Pd-Au compound Pd7Au (space group Fm-3m), (331) surface | DFT (r2SCAN) | surface energy 1.67 J/m2
yttrium scandium oxide Y3ScO6 (space group R-3), (21-34) surface | band alignment (HSE06, as a correction to r2SCAN) (remark: about 0.3 eV more on a face of like energy) | barrier for electrons from InP by HSE06 4.20 eV
BaGeO3 (space group P212121) | DFT (r2SCAN) | depth of the self-trapped hole's level 2.24 eV | hole self-trapping energy 0.87 eV
rock-salt AlN | DFT (r2SCAN) | volume 8.2 Å³/atom [experimental value: AlN (P63mc): volume 10.43 Å³/atom (diffraction)]
barium strontium tungsten oxide Ba2SrWO6 (space group C2/m) | Slack's formula on r2SCAN's elastic constants | lattice thermal conductivity at 300 K by Slack's formula 2.3 W/(m K)
Pt6AlGe (space group I-42m) | DFT (r2SCAN) | magnetic moment 0.00 μB/atom
palladium selenide Pd3Se4 (space group R-3m) | r2SCAN+rVV10 | shear modulus 26 GPa | Young's modulus 70 GPa
Ti47MoIn16 (space group Cm) | DFT (r2SCAN) | formation energy -0.19 eV/atom
Sr2InRuO6 (space group C2/m) | hybrid DFT (HSE06) | theoretical least direct gap 2.66 eV
rubidium gallium oxide Rb3GaO3 (space group C2/m) | DFT (r2SCAN) | theoretical least direct gap 3.14 eV
cobalt aluminum germanide Co5Al4Ge (space group P4/mmm) | DFT (r2SCAN) | theoretical band gap 0.00 eV
miassite (Rh17S15), nitrogen interstitial | DFT (r2SCAN) | binding energy of one added N atom -2.48 eV | volume that one added N atom takes up 10.9 Å³ | change of the cell's net moment with one N atom added 0.00 μB
wurtzite ZnS (space group P63mc), (10-10) surface | DFT (r2SCAN) | surface energy 0.50 J/m2
1T'-TaTe2 (space group C2/m) | rev-vdW-DF2 | volume 26.4 Å³/atom [experimental value: volume 26.32 Å³/atom (diffraction)]
copper aluminum tungsten oxide CuAl8W7O32 (space group C2) | r2SCAN+U | density 7.20 g/cm³ | energy above competing phases 53 meV/atom
Co-Ir compound Co2Ir (space group Cmcm) | r2SCAN+rVV10 | volume 12.1 Å³/atom
Bi8MnIr7O32 (space group P1) | r2SCANh | volume 12.4 Å³/atom
Ni5GeAs (space group P4/mmm) | DFT (r2SCAN) | density 8.78 g/cm³ | energy above competing phases 11 meV/atom | cohesive energy 4.52 eV/atom | states at Fermi level 0.60 per eV per atom
Mn-Co compound MnCo2 (space group P-3m1), sulfur interstitial | DFT (r2SCAN) | binding energy of one added S atom -1.64 eV | volume that one added S atom takes up 18.4 Å³ | change of the cell's net moment with one S atom added 0.05 μB
1T-ZrS2 | optB86b-vdW | volume 22.4 Å³/atom
Mg3(BO3)2 (space group Pnnm) | r2SCAN+rVV10 | density 3.13 g/cm³ | energy above competing phases -13 meV/atom | cohesive energy 6.12 eV/atom [experimental value: density 3.099 g/cm³ (kotoite, calculated from X-ray cell)]
barium aluminum hydride BaAlH5 (space group Pna2_1) | DFT (r2SCAN) | magnetic moment 0.00 μB/atom
HfGeO4 (space group I4_1/a), element: O, temperature: 1200, vacancies: 2 | PET-MAD, by classical dynamics (remark: an upper limit) | log10 of O's tracer diffusion coefficient (or its upper limit) at 1200 K with 2% of its sites empty, in dynamics under a universal potential -8.16 cm²/s | log10 of O's ionic conductivity (or its upper limit) at 1200 K with 2% of its sites empty, in dynamics under a universal potential -2.36 S/cm
copper mercury aluminum sulfide CuHg2AlS4 (space group I-4) | DD-RSH-CAM with spin-orbit coupling | theoretical band gap 1.77 eV
magnesium hafnium molybdenum oxide Mg16Hf7MoO32 (space group C2/m), (01-1) surface | DFT (r2SCAN) | surface energy 1.30 J/m2
La-Pd compound La3Pd4 (space group R-3), (14-50) surface | the study of adsorption in HSE06 (starting from r2SCAN's structures) | adsorption energy of O by HSE06 -2.029 eV
Na4TeO5 (space group P-1) | r2SCANh | volume 12.0 Å³/atom [experimental value: volume 11.88 Å³/atom (diffraction)]
barium palladium germanide Ba2PdGe3 (space group Fmmm), (012) surface | DFT (r2SCAN) | work function 3.10 eV
V-W-Cr compound V2WCr (space group Fm-3m) | DFT (r2SCAN) | bulk modulus 167 GPa
chalcopyrite BeSnAs2 (space group I-42d) | hybrid DFT (HSE06) | theoretical band gap 1.34 eV
barium telluride BaTe3 (space group P-42_1m) | r2SCAN+rVV10 | shear modulus 20 GPa | Young's modulus 49 GPa
HfZr4O (space group C2/c), (301) surface | DFT (r2SCAN) | surface energy 1.90 J/m2